Ba2ZrTiO6 [P4/mmm, no. 123]
functional: PBEsol
mean electron effective mass: 0.59 electron masses

Cs2Ge2Cl3Br3 [Cm, no. 8]
functional: PET-OMAD-S (machine-learned potential)
remark: without LO-TO splitting
highest zone-center phonon frequency: 241 cm⁻¹

elpasolite Cs2LiYCl6 [Fm-3m], +1% uniaxial strain along [110]
functional: optB88-vdW
calculated band gap: 4.87 eV
expt.: unstrained Cs2LiYCl6 (Fm-3m): band gap 7.5 eV (estimate from optical spectroscopy)

Pt2Pd2GeSi3 [Pm, no. 6]
functional: PBEsol
formation energy: -0.63 eV per atom